crystal & symmetry & case & experimental value & theory & remark & volume [Å³/atom] \\
\hline
Ca$_{2}$LaTaO$_{6}$ & R-3 & - & - & CAM-B3LYP & - & 15 \\
TiAl3-type Pd3In & I4/mmm & - & - & r2SCAN meta-GGA & - & 16 \\
LiInSe$_{2}$ & R-3m & - & - & r2SCAN+rVV10 & - & 21 \\
BaMg2AgAl & I4mm & - & - & PET-OMat-S (machine-learned potential) & - & 27 \\
Co$_{2}$Pt$_{2}$NiAl & P4mm & - & - & EAM (force field) & doubtful: it relaxed to a cell whose proportions differ from the given one's by over 8% & 13 \\
FeCo4Ge3 & P4/mmm & - & - & r2SCAN meta-GGA & - & 12 \\
Ca2V2O7 & C2/m & - & - & GGA-PBEsol & - & 15 \\
MoF2Cl2 & P2/c & at 4.5 GPa & - & r2SCAN+rVV10 & - & 17 \\
Cd4SnGeO8 & C2/m & +1.5% biaxial strain in the (010) plane & - & GGA-PBEsol & - & 13 \\
AuAg$_{3}$In$_{2}$ & Amm2 & - & - & HSE06 hybrid DFT & - & 19 \\
HgZnTe$_{2}$ & I-42d & - & - & r2SCAN meta-GGA & - & 32 \\
LuScAu2O6 & P2/m & +4.5% biaxial strain in the (100) plane & - & mBEEF & - & 14 \\
SrYAl$_{3}$Ga & R3m & - & - & GGA-PBEsol & - & 21 \\
In$_{3}$PtSn$_{8}$ & Pm-3m & - & - & MS1 & - & 28 \\
Al$_{6}$BAs$_{7}$ & R3m & - & - & N12 & - & 21 \\
Sn$_{3}$SSe$_{5}$ & R3 & - & - & rVV10 & - & 26 \\
MoAs$_{2}$ & C2/m & - & MoAs2 (C2): volume 16.77 Å³/atom (diffraction) & GGA-PBEsol & - & 17 \\
TaZnAl & P4/nmm & - & - & r2SCAN meta-GGA & - & 16 \\
CaMgSi & P4/nmm & - & CaMgSi (Pnma): volume 22.68 Å³/atom (100 K, diffraction) & PET-OMAD-S (machine-learned potential) & - & 23 \\
SiSn & P-6m2 & P = 3 GPa & - & DFT-LDA & - & 25 \\
Ti$_{4}$ZnCoN$_{2}$ & Amm2 & - & - & GGA-PBEsol & - & 12 \\
W$_{5}$Mo$_{4}$ & I4/mmm & biaxially strained by -2% in the (100) plane & - & EAM (force field) & - & 15 \\
rocksalt SnSb & - & - & volume 28.79 Å³/atom (diffraction) & PET-OMAD-S (machine-learned potential) & - & 28 \\
HfZrSn$_{2}$Te$_{8}$ & I-4m2 & - & - & rev-vdW-DF2 & - & 36 \\
Y$_{2}$LiSi$_{2}$ & P4/mbm & - & - & GGA-PBEsol & - & 21 \\
CsYSSe & R3m & - & - & BLYP & - & 33 \\
K$_{3}$Na$_{6}$As$_{2}$P & Immm & biaxially strained by +3% in the (010) plane & - & r2SCAN meta-GGA & - & 25 \\
LiAlSnS$_{4}$ & I-4 & - & - & HISS & - & 23 \\
Mn2Fe2HfZrSi4 & C222 & - & - & GGA-PBEsol & - & 14 \\
Be$_{2}$Br$_{3}$I & P1 & - & - & SevenNet-l3i5+D3(BJ) (machine-learned potential) & - & 27 \\
GdOF & P4/nmm & - & - & GGA-PBEsol & - & 12 \\
WS$_{3}$ & Pmma & - & - & HSE06 hybrid DFT & doubtful: it relaxed to a cell whose proportions differ from the given one's by over 8% & 32 \\